We ran PBE+D3(BJ) on monoclinic FeNbTe3 (P2_1/m, monoclinic) and found that its a is 7.340 Å, its b-axis lattice constant is 3.429 Å, its c-axis length is 10.04 Å, its volumetric mass density is 7.410 g/cc, its mean distance to the closest neighbouring atom is 2.649 Å and its conventional-cell β is 109.5 deg.

We ran HSE03 on a substitutional B impurity in a sheet of carbon (3.12% B) and found that its E_vac − EF is 5.12 eV.

We ran PBEsol on orthorhombic iron monoboride (Cmcm, orthorhombic) and found that its N(E) within ~0.2 eV of EF is 0.786 states/eV per atom, its mean carrier speed at the Fermi energy is 2.610 10⁵ m/s, its spin polarisation in the vicinity of the Fermi level is -50.45 % and its largest on-site spin moment is 1.211 μ_B. Experiment gives FeB (Pnma) an ordered moment of 1.1 μB (for Fe, 4 K, magnetisation).

We ran PBE on D023 ZrAl3 (I4/mmm) (remark: doubtful: it includes the strain energy of another functional's geometry) and found that its formation energy per atom is -0.49 eV/atom. Experimentally, it has a formation enthalpy of -206 kJ/mol (at 298 K, by solution calorimetry).

We ran HSE06 on PbGeSi10 (P1) (remark: doubtful: the result may owe much to the strain of another method's geometry) and found that its calculated band gap is 0.54 eV.

When a film with its surfaces parallel to the (010) planes of AuPtSn8 (about 12 Å thick (on the ordered crystal's own axes)) is calculated with PBE, the a is 6.565 Å, the b-axis lattice constant is 6.636 Å, the mean distance to the closest neighbouring atom is 2.816 Å and the vertical distance between the top and bottom atoms is 8.701 Å.

We ran r2SCAN on a (110)-oriented tetragonal Co2FeNi3 surface (P4mm, tetragonal) (5.2 Å film) and found that its magnetic moment per atom is 1.50 μB per atom.

We ran SevenNet-0 (machine-learned potential) on a (11-20)-oriented rhombohedral F4PbSr surface (R-3m, rhombohedral) (8.3 Å film) and found that its surface energy is 0.39 J m-2.

We ran PBE on Y on the Sr site in trigonal Al2Si2Sr (P-3m1, trigonal) (1 in 6) and found that its a is 4.211 Å, its c-axis length is 7.248 Å, its average bond length at the dopant site (6 nearest neighbors) is 3.048 Å and its per-atom volume change ΔV/V0 is -2.308 %.

When a (11-20)-oriented rhombohedral AlInPSb surface (R3m, rhombohedral) (8.5 Å film) is calculated with r2SCAN+D3(BJ), the calculated smallest valence-to-conduction band gap at the same k-point is 1.467 eV.

When rhombohedral BiGaMg4 (R-3m, rhombohedral) is calculated with PBEsol, the a is 4.659 Å and the c-axis length is 23.70 Å.

When Al on the Pb site in rhombohedral Fe2O6PbSn (R3, rhombohedral) (1 in 4) is calculated with PBEsol, the a is 5.334 Å, the c-axis length is 13.93 Å, the average bond length at the dopant site (6 nearest neighbors) is 2.019 Å and the per-atom volume change ΔV/V0 is -3.084 %.

When a neutral Sn-site vacancy in half-Heusler PdSnZr (24-atom cell) is calculated with PBE, the calculated energy separation between the highest filled and lowest empty states is 0.000 eV.

We ran HSE06@PBE on a (111)-oriented cubic strontium hydride surface (Fm-3m, cubic) (10.2 Å film) and found that its IP is 4.78 eV.

When monoclinic AlInN6Sc4 (C2, monoclinic) is calculated with PBE, the bulk modulus B0 is 195 GPa.

We ran MACE-MPA-0 (machine-learned potential) on tetragonal Cd4S4SbY (P4/mmm, tetragonal) and found that its bulk modulus B0 is 45 GPa.